First-principles data

Q: What does r2SCAN+rVV10 give for HgGa4Sb4Te (R3m) (remark: without spin-orbit coupling)?
A: The calculated Eg is 0.21 eV.

Q: What does r2SCAN+rVV10 give for orthorhombic As1 Cd1 P1 Si1 (I2_12_12_1, orthorhombic)?
A: The shear modulus of elasticity is 38 GPa and the elastic modulus is 98 GPa.

Task: estimate the r2SCAN+U result for tetragonal Sr2NiMoO6.
Answer: free energy of adsorption ΔG_ads of OH 0.54 eV, OER overpotential 1.14 V and reaction free energy of the OH* → O* step 2.37 eV

Q: What does LDA give for the orthorhombic B1 Ni3(120) surface (Pnma, orthorhombic) (treated as non-magnetic)?
A: The WF is 5.16 eV.

Q: What does r2SCAN give for orthorhombic Fe5 Mn5 Si6 (Amm2, orthorhombic)?
A: The mean formation energy of a set of vacancies is 1.11 eV.

Task: estimate the r2SCAN result for CsCl-type USb.
Answer: magnetic moment per atom 1.51 Bohr magnetons per atom

Q: What does RPBE give for the rhombohedral Co3 Fe3 Si2(01-18) surface (R3m, rhombohedral)?
A: The energy of oxygen adsorption with the revised Perdew–Burke–Ernzerhof (RPBE) functional is -0.337 eV.

Task: estimate the r2SCAN result for hexagonal Al1 Fe1 Mn1 (P6_3/mmc, hexagonal).
Answer: ρ 5.71 g/cc, ΔE vs. competing phases 68 meV/atom, cohesive energy per atom 3.99 eV/atom and density of states at the Fermi energy 0.27 per eV per atom

Task: estimate the the study of doping limits (r2SCAN, against HSE06's band edges) result for scheelite-type CaMoO4 (I4_1/a, tetragonal).
Answer: CBM energy minus n-type Fermi-level pinning energy -0.372 eV and p-type pinning level E_pin − E_VBM 1.24 eV

Q: What does the study of adsorption in HSE06+D4 (starting from r2SCAN's structures) give for the monoclinic Ba1 Ga2 O4(001) surface (P2_1, monoclinic)?
A: The F adsorption energy (HSE06+D4) is 0.001 eV.

Q: What does HSE06+D3 give for ZrSe2S (P21/m)?
A: The calculated Eg is 1.09 eV.

Task: estimate the r2SCAN result for WMo2 (Fmmm).
Answer: enthalpy of formation 0.00 eV/atom

Task: estimate the r2SCAN result for cubic La3 Sn1 (Pm-3m, cubic).
Answer: mean atomic volume 32.2 Å³ per atom
Experimentally, it has a volume of 33.65 Å³/atom (diffraction).

Q: What does r2SCAN give for cubic Al20 Sc1 V2 (Fd-3m, cubic)?
A: The vF (rms) is 3.71 10⁵ m/s, the unscreened plasma frequency along a is 2.61 eV, the plasma frequency along the b axis is 2.61 eV and the ωp,c is 2.61 eV.

Task: estimate the vdW-DF3-opt2 result for orthorhombic Si1 Te1 (Cmc2_1, orthorhombic).
Answer: magnetic moment per atom 0.00 Bohr magnetons per atom

Q: What does r2SCAN+U ΔSCF, scaled to measurement give for Gd3Ga5O12 (Ia-3d)?
A: The estimated E_abs (Ce³⁺, lowest 4f→5d) is 2.84 eV.